TmCd3 (Cmcm): calculated and measured properties

### Volume
| source | value | notes |
|---|---|---|
| DFT (r2SCAN) | 22.64 Å³/atom | calculated |
| expt. | 22.60 Å³/atom | diffraction |